* orthorhombic perovskite NaTaO3 in No. 62, at p = 8 GPa: PET-OMAD-S+D3(BJ) (machine-learned potential) volume 11 Å³ per atom; vs expt.: NaTaO3 (Pnma) at ambient pressure: volume = 11.74 Å³/atom (diffraction)
* NaS in No. 221, at p = 6 GPa: GGA-PBE volume 17 Å³ per atom; vs expt.: NaS (R-3m) at ambient pressure: volume = 26.23 Å³/atom (diffraction)
* ZrCl4 in No. 13, uniaxial [100] strain of +2.4%: PET-MAD-S 1.6+D3(BJ) (machine-learned potential) volume 28 Å³ per atom; vs expt.: unstrained ZrCl4 (P2/c): volume = 27.82 Å³/atom (diffraction)
* Pd5CoGe3 in No. 38: PET-OMat-S (machine-learned potential) volume 15 Å³ per atom
* ordered WSe1.5Te0.5 in No. 26: PBE+D3(BJ) volume 21 Å³ per atom
* Mg2CdZnSe4 in No. 6, uniaxial [100] strain of -2%: r²SCAN+D3(BJ) volume 25 Å³ per atom
* IrTe2 in No. 58: GGA-PBEsol volume 24 Å³ per atom; vs expt.: IrTe2 (C2): volume = 23.77 Å³/atom (100 K, diffraction)
* Cu6S5Se in P3m1: MACE-MPA-0 (machine-learned potential) volume 19 Å³ per atom
* LiFePO4 in Pnma, -0.5% biaxial strain in the (001) plane: GGA-PBEsol volume 10 Å³ per atom; vs expt.: unstrained LiFePO4 (Pnma): volume = 10.40 Å³/atom (293 K, diffraction)
* CdSnO2 in P4/nmm: PBE+D3(BJ) volume 16 Å³ per atom
* perovskite-type RbNbO3 in Amm2, -2.4% uniaxial strain along [001]: PET-OMat-S (machine-learned potential) volume 14 Å³ per atom; vs expt.: unstrained RbNbO3 (Amm2): volume = 13.63 Å³/atom (300 K, diffraction)
* LaScSi2O7 in No. 5: PET-MAD-S 1.6 (machine-learned potential) volume 13 Å³ per atom
* zinc-blende ZnS in F-43m: LDA volume 19 Å³ per atom; vs expt.: volume = 19.84 Å³/atom (diffraction)
* CuAu-ordered Ga2PAs in P-4m2, -3% biaxial strain in the (001) plane: GGA-PBEsol volume 21 Å³ per atom
* Cu3Au3Sn2 in No. 187: GGA-PBEsol volume 17 Å³ per atom
* LaYAl2O6 in No. 121: GGA-PBE volume 11 Å³ per atom